Tl2PbHfSe4 (C2/c) was studied in hybrid DFT (HSE06), where its calculated least direct gap equals 2.08 eV.
TlLaS2 (No. 166) was studied in HSEsol, where its calculated least direct gap equals 3.10 eV, its density equals 5.97 g/cm³ and its energy above competing phases equals 13 meV/atom.
Within r2SCANh, KNa(NO3)2 (No. 146) (without spin polarization) is found to have a calculated least direct gap of 4.62 eV and a density of 2.21 g/cm³.
Within hybrid DFT (HSE06), AlSCl (P3m1) is found to have a calculated least direct gap of 5.07 eV.
Within r2SCAN+rVV10, K2GdAlSe4 (No. 121) is found to have a calculated least direct gap of 2.62 eV.
Within HSEsol, BaLaCuTe3 (No. 63) is found to have a calculated least direct gap of 1.56 eV, a density of 6.14 g/cm³ and an energy above competing phases of -12 meV/atom.
Within r2SCAN+rVV10, BaP3 (No. 14) is found to have a calculated least direct gap of 1.70 eV.
Within hybrid DFT (HSE06), Cs7NaSi8 (No. 205) is found to have a calculated least direct gap of 2.23 eV.
Within DFT (r2SCAN), SrZrF6 (P21/m) is found to have a calculated least direct gap of 6.88 eV.
orthorhombic CsAgCl2 was studied in hybrid DFT (HSE06), where its calculated least direct gap equals 4.23 eV.
NaNpGeO6 (No. 149) was studied in hybrid DFT (HSE06), where its calculated least direct gap equals 2.92 eV.
Within r2SCAN+U, LiFeAs2O7 (No. 5) is found to have a calculated least direct gap of 3.18 eV.
PbS (No. 11) was studied in DFT (r2SCAN), where its calculated least direct gap equals 1.98 eV. In experiments on PbS (rocksalt, Fm-3m), the smallest direct gap is 0.41 eV (300 K, direct).
Within hybrid DFT (HSE06), CsTlF3 (No. 12) is found to have a calculated least direct gap of 3.96 eV.
Within hybrid DFT (HSE06), CoI2 (No. 166) is found to have a calculated least direct gap of 2.74 eV.
MgCrNb2O6 (R3) was studied in DFT (r2SCAN), where its calculated least direct gap equals 0.25 eV.
Within r2SCAN+U, BaNi2F6 (No. 225) is found to have a calculated least direct gap of 5.12 eV.
Within hybrid DFT (HSE06), ZnAl2Se4 (I-4) is found to have a calculated least direct gap of 3.30 eV. Measurements on it find a band gap of 3.52 eV (13 K, optical energy gap).
Li5MnN4 (No. 59) was studied in hybrid DFT (HSE06), where its calculated least direct gap equals 1.97 eV.
Within r2SCAN+U, V3O4F2 (No. 31) is found to have a calculated least direct gap of 0.55 eV.
Within hybrid DFT (HSE06), Ca2AlNbO6 (P21/c) is found to have a calculated least direct gap of 5.25 eV, a density of 4.46 g/cm³ and an energy above competing phases of -12 meV/atom.
Within hybrid DFT (HSE06), CsKPtP2 (No. 51) is found to have a calculated least direct gap of 1.47 eV.
Within hybrid DFT (HSE06), BaHgO2 (No. 166) is found to have a calculated least direct gap of 4.03 eV, a density of 6.42 g/cm³ and an energy above competing phases of -226 meV/atom.
KVCl6 (No. 216) was studied in hybrid DFT (HSE06), where its calculated least direct gap equals 1.78 eV.
K2AgAuCl6 (No. 14) was studied in hybrid DFT (HSE06), where its calculated least direct gap equals 1.04 eV.
Within DFT (r2SCAN), CuSi2O5 (Imma) is found to have a calculated least direct gap of 2.35 eV.
Ca2FeH6 (Fm-3m) was studied in DFT (PBE), where its calculated least direct gap equals 1.44 eV.
Zr4I5Br3 (Pm) was studied in HSEsol, where its calculated least direct gap equals 0.88 eV, its density equals 5.67 g/cm³ and its energy above competing phases equals 26 meV/atom.
ZrPtGe (No. 216) was studied in hybrid DFT (HSE06), where its calculated least direct gap equals 2.46 eV.
FeO(OH) (No. 43) was studied in DFT (r2SCAN), where its calculated least direct gap equals 1.14 eV.
Within r2SCAN+rVV10, Hg2IBr3 (No. 4) is found to have a calculated least direct gap of 2.34 eV.
LiCaAlN2 (P21/c) was studied in hybrid DFT (HSE06), where its calculated least direct gap equals 4.04 eV.